tungsten(IV) sulfide (space group No. 14), -1% uniaxial strain along [001] by PBEsol -> cell volume per atom 16.6 Å^3/atom [measured: unstrained WS2 (R3m): volume 17.74 Å³/atom (diffraction)]
TiTaCoAl3 (space group Amm2) by PBE (remark: doubtful: it includes the strain energy of another functional's geometry) -> formation energy -0.31 eV/atom
ordered CuS0.5Se0.5 (space group No. 156), at 15 GPa by PBEsol -> average DOS within approximately ±0.4 eV of the Fermi level 0.294 states/eV per atom
Fe6PdNi (space group P4/mmm) by PBEsol -> mass density 8.861 g/cm3, average nearest-neighbor distance ⟨dNN⟩ 2.462 Å, a-axis lattice constant 3.903 Å, lattice constant c 6.154 Å, average nearest-neighbor distance at the 14-coordinate Pd site 2.675 Å
In2GaSb2As (space group No. 44) by r²SCAN (remark: doubtful) -> Debye temperature ΘD from the average sound velocity 233.7 K
RuCuAl (space group F-43m) by PET-OMat-S (machine-learned potential) -> polycrystalline shear modulus in the Voigt-Reuss-Hill approximation 10.28 GPa, E_Hill 30.15 GPa, C11 157.6 GPa, C12 144.8 GPa, C44 14.14 GPa, VRH Poisson's ratio 0.466
α-elemental tin, +1% biaxial strain in the (001) plane by PBE -> average DOS within approximately ±0.2 eV of the Fermi level 0.093 states/eV per atom, energy relative to the unstrained structure 1.042 meV atom⁻¹, average of the two in-plane principal stresses (tension taken as positive) 0.512 GPa
perovskite sodium trifluorozincate, +1.5% biaxial strain in the (001) plane by r²SCAN -> longest center-to-vertex distance in the Na coordination polyhedron 2.767 Å, out-of-plane strain ε⊥ for the (001) orientation -1.398 %
CuZr (space group No. 8), +3% biaxial strain in the (010) plane by PBEsol -> average DOS within approximately ±0.2 eV of the Fermi level 1.027 states/eV per atom, energy relative to the unstrained structure 15.26 meV atom⁻¹, average of the two in-plane principal stresses (tension taken as positive) 4.444 GPa
ordered CsSnBr1.5I1.5 (space group No. 65), -0.5% uniaxial strain along [100] by PBE (remark: doubtful: the gap is so narrow that the bands may be crossed or inverted) -> calculated electronic band gap 0.09 eV [measured: unstrained CsSnBr1.5I1.5 (alloy, Pm-3m): band gap 1.56 eV (diffuse reflectance)]
NiAu4 (space group No. 229), on the lattice of NiHg4 by PBEsol -> average nearest-neighbor distance ⟨dNN⟩ 2.612 Å, average nearest-neighbor distance at the 2-coordinate Au site 2.612 Å
hexagonal tungsten monocarbide by PET-OMAD-S (machine-learned potential) -> wavenumber of the lowest-lying optical phonon at the Brillouin zone centre (negative if imaginary) 626.7 1/cm
Al2CS (space group No. 156), -0.8% biaxial strain in the (11-20) plane by PBEsol+D3 -> electron effective mass 0.36 mₑ
NbZr2O6 (space group No. 71), -1.6% biaxial strain in the (001) plane by PBE -> longest center-to-vertex distance in the O coordination polyhedron 2.538 Å, out-of-plane strain ε⊥ for the (001) orientation 1.565 %
GaAlNP (space group Pmm2), -1.5% uniaxial strain along [100] by PBEsol -> a-axis lattice constant 3.436 Å, cell parameter along the b axis 3.530 Å, lattice constant c 4.940 Å, mass density 3.926 g/cm3, average nearest-neighbor distance ⟨dNN⟩ 2.056 Å, shortest Al–X distance (X in the first shell) 1.948 Å
AlB5P6 (space group No. 38), at 3 GPa by GFN1-xTB (tight binding) -> cell volume per atom 15.7 Å^3/atom
ordered Sn0.5Ge0.5O (space group No. 99) by rev-vdW-DF2 -> electron effective mass 0.28 mₑ
Ni4TiGeO8 (space group F-43m), +0.75% biaxial strain in the (111) plane by rigid-ion Morse (force field) -> cell volume per atom 10.5 Å^3/atom
Sb2Se2Te (space group No. 160), +3% biaxial strain in the (0001) plane, other dimensions held by LAK -> calculated minimum vertical band gap 0.392 eV
WReS4 (space group No. 187), at 6 GPa by r²SCAN+rVV10 -> average DOS within approximately ±0.2 eV of the Fermi level 0.418 states/eV per atom, spin polarization ratio near the Fermi energy 26.16 %, highest spin magnetic moment among all atomic sites 0.514 μB
CoPt2NiGe4 (space group No. 6), -0.8% uniaxial strain along [100] by PBEsol -> cell volume per atom 14.5 Å^3/atom
AlBN2 (space group No. 115), -1.2% biaxial strain in the (001) plane by LDA -> out-of-plane strain ε⊥ for the (001) orientation 0.790 %
WMo5N6 (space group C2/m), +1% uniaxial strain along [010] by PBEsol -> average DOS within approximately ±0.4 eV of the Fermi level 0.465 states/eV per atom, energy relative to the unstrained structure 1.531 meV atom⁻¹, uniaxial stress (tension positive) 4.865 GPa
VCr5Co4 (space group No. 123) by PET-OMat-S (machine-learned potential) -> formation energy 0.12 eV/atom